According to rev-vdW-DF2, indium (In) in R-3m has a volume of 27 Å³ per atom. Measurements on In (I4/mmm) find a volume of 26.14 Å³/atom (diffraction).
At the PBEsol level, Sr4In2Zn6Sn3Ge5 in Fmm2 (-0.75% biaxial strain in the (001) plane) shows a volume of 22 Å³ per atom.
At the PBEsol level, SrMg6As2 in P4/mmm (at 3 GPa) shows a volume of 21 Å³ per atom.
At the CHGNet 0.3.0 (machine-learned potential) level, Ta3VMn4Co8 in Pm-3m shows a volume of 13 Å³ per atom.